Calculated properties

We ran PBEsol on Mg2SrO3 (P-3m1) and found that its volume is 11.7 Å³ per atom. We ran HSE06 on Ga4PSb3 (Cm, #8) (-0.8% equibiaxial strain in (001)) and found that its volume is 26.3 Å³ per atom. We ran PBEsol on Ag3CuAl2 (Pm) and found that its volume is 15.2 Å³ per atom. When BClBrI (P2_1/m, #11) is calculated with LDA, the volume is 28.7 Å³ per atom. We ran r2SCAN on ScIn2AlN4 (Cmmm, #65) (at p = 1.5 GPa) and found that its volume is 11.3 Å³ per atom. When ZnHg3S2Se2 (C2, #5) is calculated with Stillinger-Weber (force field), the volume is 25.2 Å³ per atom. When Al2NP (R3m, #160) is calculated with PBEsol, the volume is 14.9 Å³ per atom. We ran PBEsol on Ca2La4Pb2ON (I4/mmm, #139) and found that its volume is 24.7 Å³ per atom. We ran PET-OMat-S (machine-learned potential) on wurtzite aluminum nitride (P6_3mc, #186) and found that its volume is 10.6 Å³ per atom. As measured, it has a volume of 10.43 Å³/atom (diffraction). When CaPdF6 (Fm-3m) (+2% biaxial strain in the (111) plane) is calculated with r2SCAN, the volume is 17.9 Å³ per atom. In the lab, unstrained CaPdF6 (R-3) shows a volume of 14.18 Å³/atom (diffraction). We ran r2SCAN on Mg6LaHf (P4/mmm, #123) and found that its volume is 24.0 Å³ per atom. We ran HSE06 on TiMo2Ru (F-43m, #216) (at p = 9 GPa) and found that its volume is 14.4 Å³ per atom.